compound, symmetry, system, method, remark, result, experimental value
CaBiSe3, C2/m, -, HSE, -, formation energy per atom -0.92 eV per atom, -
InGa3AsSb3, R3m, "biaxially strained by -4.5% in the (0001) plane, cell otherwise fixed", r²SCAN, -, D(E) averaged from about 0.2 eV below to about 0.2 eV above E_F 0.040 states/eV per atom; elastic strain energy 52.24 meV atom⁻¹; mean in-plane normal stress in the tension-positive convention -7.140 GPa, -
L12 Pd3Sn, -, ε_biax = +3.6% in the (001) plane, GGA-PBEsol, -, softest optical mode frequency at q = 0 (negative if unstable) 83.15 1/cm, -
B8 aluminium arsenide, -, -, GGA-PBEsol, without LO-TO splitting, ω_max(Γ) 387 1/cm, "AlAs (zinc blende, F-43m): highest zone-centre phonon = 363 cm⁻¹ (Raman)"